First-principles data

With r²SCAN+U+rVV10, we obtain for Cs2CrCl4F2 (space group C2/m) a mean atomic volume of 25.3 Å³ per atom. Calculations on tetragonal KUSi2O7 (space group P4/mbm, No. 127) with r²SCAN+U yield a mean atomic volume of 15.9 Å³ per atom. As measured, it has a volume of 15.69 Å³/atom (293 K, diffraction). With r²SCAN+rVV10, we obtain for tetragonal AgMgZn2Se4 (space group I-42m, No. 121) a mean atomic volume of 24.0 Å³ per atom. With DFT (r2SCAN), we obtain for monoclinic CrFeCoNi (space group Pm, No. 6) a mean atomic volume of 11.5 Å³ per atom.